Formula, Symmetry, System, Method, Remark, Result, lab value
Rh5PtNi4, P3m1, -1.2% uniaxial strain along [0001], r2SCAN, -, net spin moment 0.67 μB per atom, -
orthorhombic GaNb, #62, -, PBEsol, -, bulk modulus B0 170 GPa, -
Fe2Pt3Ni3, Cm, -, EAM (force field), -, lowest optical-branch frequency at the BZ center (negative for an imaginary mode) 59.23 cm-1, -
Pb5S2Se2Te, C2/m, -, evGW0@r2SCAN, -, calculated lowest direct band-gap energy E_dir 0.781 eV, -
tetragonal BiLa2As, #123, -, LDA, -, average DOS within approximately ±0.2 eV of the Fermi level 0.109 states/eV per atom, -
cubic NbPdSe, #198, -, r2SCAN, -, formation energy per atom -0.21 eV per atom, -
TiRu6Si5, Cmmm, -, AM05, doubtful: it includes the strain energy of another functional's geometry, formation energy per atom -0.80 eV per atom, -
monoclinic C3H3BrN2S3, #11, -, HSE06+D3, -, calculated lowest direct band-gap energy E_dir 2.591 eV, -
hexagonal ZrPo, #194, -, PET-MAD-S 1.6 (machine-learned potential), without LO-TO splitting, highest optical phonon frequency at Γ 147 cm-1, -
tetragonal MnIr, #123, +1.5% biaxial strain in the (001) plane, PBEsol, -, atomic volume 12.9 A^3/atom, unstrained MnIr (P4/mmm): volume 13.53 Å³/atom (diffraction)
CuNbMo14, Cmmm, at 4 GPa, r2SCAN, -, atomic volume 15.4 A^3/atom, -
cubic Cu3AsS4, #215, -2.4% biaxial strain in the (001) plane, MACE-MPA-0 (machine-learned potential), -, strain energy Es 4.078 meV atom⁻¹; mean in-plane stress (negative in compression) -1.457 GPa, -
cubic BiHgSrNa, #216, -1.5% biaxial strain in the (001) plane, HSE03, -, calculated lowest direct band-gap energy E_dir 0.497 eV, -
UGe2, Cmmm, +4.5% biaxial strain in the (100) plane, PBEsol+SOC, -, calculated bandgap 0.00 eV, "unstrained UGe2 (orthorhombic, Cmmm): band gap 0 eV (a metal, no gap)"
cubic GaNiPtTi, #216, -, PET-OMat-S (machine-learned potential), doubtful: the cell is unstable against strain in DFT, elastic tensor component C11 158.2 GPa; elastic tensor component C12 182.1 GPa; elastic tensor component C44 30.09 GPa, -
tetragonal ZnHg2Se2Te, #119, -, SevenNet-0 (machine-learned potential), -, Voigt–Reuss–Hill shear modulus 11.36 GPa; VRH-averaged elastic modulus E 31.28 GPa; elastic tensor component C11 59.29 GPa; elastic tensor component C12 27.52 GPa; elastic tensor component C13 37.75 GPa; elastic tensor component C33 55.15 GPa, -
GaAl5SbAs5, Pmm2, +3% shear strain between [100] and [010], r2SCAN, doubtful, me* 0.30 mₑ, -
rhombohedral VBiCl6, #148, "+2% uniaxial strain along [0001], other dimensions held", HSE06, -, calculated bandgap 2.57 eV, -
trigonal MgTlSbBr6, #149, at 2 GPa, HSE06, -, me* 0.94 mₑ, -
tetragonal Si, #136, -, PET-MAD-S 1.6 (machine-learned potential), -, relative total energy (P43212 phase taken as zero) -86.31 meV atom⁻¹, -
tetragonal Fe5Pt4Mn, #83, -, SevenNet-0 (machine-learned potential), without LO-TO splitting, highest optical phonon frequency at Γ 226 cm-1, -
rhombohedral CuYO3, #167, -, LDA, -, average DOS within approximately ±0.2 eV of the Fermi level 0.245 states/eV per atom, -
orthorhombic Ag3GeS4, #31, +2% uniaxial strain along [001], LDA, -, average DOS within approximately ±0.4 eV of the Fermi level 0.584 states/eV per atom, -
FePd6Ir, P4/mmm, -, PET-OMat-S (machine-learned potential), -, formation energy per atom 0.03 eV per atom, -